DFT results

When 4H-SiC (+1.5% biaxial strain parallel to (0001)) is calculated with DFT-PBEsol, the calculated smallest direct gap is 3.235 eV. In experiments on unstrained SiC (cubic, F-43m), the smallest direct gap is 6.0 eV (300 K). We ran DFT-HSE06 on V4Pb3Ba3S16 [C2/m] and found that its calculated smallest direct gap is 1.867 eV. When an atomically thin sheet of Ge2MoCrTe6 (+2% in-plane biaxial strain) is calculated with DFT-PBEsol, the largest spin moment on one atom is 3.284 μB. When GeY2S4 [I-4m2] is calculated with DFT-PBEsol, the density is 3.944 g/cm³, the mean distance to the nearest neighbour is 2.689 Å, the lattice constant a is 5.428 Å, the lattice constant c is 10.82 Å and the mean distance from the Y site to its 6 nearest neighbours is 2.704 Å. When Cs2FeS2 [Ibam] is calculated with DFT (LDA), the density is 4.481 g/cm³, the mean distance to the nearest neighbour is 2.684 Å, the lattice constant a is 7.126 Å, the lattice constant b is 13.53 Å, the lattice constant c is 5.931 Å and the mean distance from the Fe site to its 4 nearest neighbours is 2.278 Å. When Ga2Al2SiO8 [C2/m] (-0.8% axial strain in the [100] direction) is calculated with DFT-PBEsol, the lattice constant a is 11.90 Å, the lattice constant b is 2.899 Å, the lattice constant c is 9.188 Å, the density is 4.510 g/cm³, the mean distance to the nearest neighbour is 1.815 Å and the shortest distance from Al to its first shell of neighbours is 1.861 Å. When RuSi2 [Fm-3m] is calculated with DFT (LDA), the density of states within about 0.2 eV of the Fermi level is 0.726 states/eV per atom and the mean Fermi velocity is 5.808 10⁵ m/s. When Ni4GeSi3 [Pm] is calculated with PET-OMat-S (machine-learned potential), the formation energy is -0.4 eV/atom. When Ga3Al2Sb5 [R3m] (+3% uniaxial strain along [1-100], other dimensions held) is calculated with MACE-MPA-0 (machine-learned potential), the energy relative to the unstrained cell is 7.327 meV/atom and the uniaxial stress, positive in tension is 2.559 GPa. When Mo2WReS8 [P-6m2] is calculated with PBE+D3(BJ), the density is 6.605 g/cm³, the mean distance to the nearest neighbour is 2.400 Å, the lattice constant a is 3.146 Å, the lattice constant c is 24.00 Å and the mean distance from the Re site to its 6 nearest neighbours is 2.396 Å. We ran DFT-PBEsol on Al3As2Sb [P3m1] (-1.5% uniaxial strain along [0001]) and found that its volume is 25 Å³/atom. When Zn6S5Se [P3m1] (-3% (0001) biaxial strain, out-of-plane dimension fixed) is calculated with SevenNet-l3i5 (machine-learned potential), the energy relative to the unstrained cell is 20.14 meV/atom and the mean in-plane stress, positive in tension is -5.512 GPa. We ran DFT-r2SCAN on ordered InAs0.5Sb0.5 [P3m1] (at p = 4.5 GPa) and found that its calculated band gap is 0.0 eV. As measured, InAs0.5Sb0.5 (alloy, zinc blende, F-43m) has a band gap of 0.11 eV (film, 5 K, magneto-infrared transmission). We ran DFT-PBE on GaBAsSb [R3m] (remark: without LO-TO splitting) and found that its highest zone-center phonon frequency is 692 cm-1. When Al12Hf3Sc [P4mm] (-2% axial strain in the [001] direction) is calculated with DFT-PBE, the density of states within about 0.4 eV of the Fermi level is 0.302 states/eV per atom, the energy relative to the unstrained cell is 3.840 meV/atom and the uniaxial stress, positive in tension is -3.701 GPa. When ordered In0.25Ga0.75Sb [P3m1] (+1.5% biaxial strain parallel to (0001)) is calculated with PET-OMat-S (machine-learned potential), the volume is 32 Å³/atom. We ran WC on trigonal BaSi2 [P-3m1] and found that its volume is 25 Å³/atom. In the lab, it shows a volume of 25.20 Å³/atom (diffraction). We ran PBE+D3(BJ) on ordered InSe0.5S0.5 [R3m] and found that its formation energy is -0.5 eV/atom. We ran DFT-PBE on Al3BN4 [P3m1] and found that its volume is 10 Å³/atom. When zinc-blende ZnO (+3% biaxial strain parallel to (111)) is calculated with DFT (LDA), the lowest optical phonon at the zone centre (negative if imaginary) is 371.9 cm⁻¹. When CoRh [R-3m] is calculated with DFT-PBE, the formation energy is 0.1 eV/atom. We ran DFT-PBEsol on Ga2AlP3 [P63mc] and found that its mean electron effective mass is 0.33 m_e. When K4Li2AsP [Amm2] is calculated with DFT-PBE, the longest distance from Li to its first shell of neighbours is 2.490 Å. We ran PET-OMAD-S (machine-learned potential) on ordered In0.8Al0.2As [R3m] and found that its volume is 27 Å³/atom. We ran r2SCAN+rVV10 on WCl6 [Im-3m] (+1% (001) biaxial strain, out-of-plane dimension fixed) and found that its mean distance to the nearest neighbour is 2.290 Å, its shortest distance from W to its first shell of neighbours is 2.288 Å and its longest distance from W to its first shell of neighbours is 2.291 Å. We ran DFT-PBEsol on PdK2O2 [Immm] and found that its static dielectric constant is 8. We ran MACE-MPA-0 (machine-learned potential) on ordered In0.5Ga0.5Se [I222] and found that its volume is 27 Å³/atom. We ran RPBE on an atomically thin sheet of Ni2PClBr2 (+3% in-plane uniaxial strain perpendicular to the shortest lattice vector) and found that its net magnetic moment is 0.2 μB/atom. We ran PET-MAD-S 1.6 (machine-learned potential) on SnSi5 [P21/m] (+1% biaxial strain parallel to (001)) and found that its volume is 23 Å³/atom. When Ga2In3P3As2 [Imm2] (+1.5% biaxial strain parallel to (010)) is calculated with SevenNet-0 (machine-learned potential), the energy relative to the unstrained cell is 3.509 meV/atom and the mean in-plane stress, positive in tension is 1.477 GPa. We ran rev-vdW-DF2 on Pd3AlPb2Cl2 [Imm2] and found that its calculated band gap is 0.0 eV. We ran DFT-PBEsol on ScGa2BN4 [Cm] and found that its volume is 11 Å³/atom.